According to GGA-PBE, trigonal Sn3N4 [P31c, #159] (remark: without LO-TO splitting) has a highest Γ-point phonon frequency of 728 cm⁻¹. According to PET-OMat-S (machine-learned potential), WSiC2 [P3m1] (remark: without LO-TO splitting) has a highest Γ-point phonon frequency of 834 cm⁻¹. At the EAM (force field) level, trigonal Fe3PdPtNi [P3m1, #156] (remark: without LO-TO splitting) shows a highest Γ-point phonon frequency of 284 cm⁻¹. At the MACE-MPA-0 (machine-learned potential) level, monoclinic WTi3Si2Ge2 [Pm, #6] (remark: doubtful: it relaxed to a cell whose proportions differ from the given one's by over 8%; without LO-TO splitting) shows a highest Γ-point phonon frequency of 296 cm⁻¹. At the PET-OMat-S (machine-learned potential) level, monoclinic InGa4AlAs6 [Cm, #8] (remark: without LO-TO splitting) shows a highest Γ-point phonon frequency of 334 cm⁻¹. According to PBE+D3, 1T-SnSe2 [P-3m1] (+1.5% shear strain between [1-100] and [11-20]) (remark: without LO-TO splitting) has a highest Γ-point phonon frequency of 238 cm⁻¹. At the GGA-PBE level, orthorhombic Ti2CdPb [Pmmm, #47] (+1.5% biaxial strain in the (001) plane) (remark: without LO-TO splitting) shows a highest Γ-point phonon frequency of 205 cm⁻¹. At the GGA-PBE level, tetragonal GePb3 [P-4m2, #115] (remark: without LO-TO splitting) shows a highest Γ-point phonon frequency of 160 cm⁻¹. According to MACE-MPA-0+D3(BJ) (machine-learned potential), monoclinic HfPtS4 [P2/m, #10] (-4.5% uniaxial strain along [001]) (remark: without LO-TO splitting) has a highest Γ-point phonon frequency of 348 cm⁻¹. At the GGA-PBEsol level, NaNbO3 [Amm2] (remark: without LO-TO splitting) shows a highest Γ-point phonon frequency of 627 cm⁻¹. According to PET-OMat-S (machine-learned potential), B2 FeRh (-4.5% biaxial strain in the (001) plane) (remark: without LO-TO splitting) has a highest Γ-point phonon frequency of 220 cm⁻¹. According to GGA-PBEsol, rhombohedral K4ZnP2 [R-3m, #166] (+4.5% biaxial strain in the (0001) plane, other dimensions held) (remark: without LO-TO splitting) has a highest Γ-point phonon frequency of 405 cm⁻¹. Measurements on unstrained K4ZnP2 (R-3m) find a highest zone-centre phonon of 415 cm⁻¹ (powder, far-infrared absorption).